Simulation summary

r2SCAN+rVV10 run on orthorhombic AuNa2Sb (Cmcm, orthorhombic) finished: V/N = 25.1 Å³/atom; vs measured: volume 25.62 Å³/atom (diffraction)
rev-vdW-DF2 run on tetragonal scandium oxychloride (ScOCl) (P4/nmm, tetragonal) finished: V/N = 16.1 Å³/atom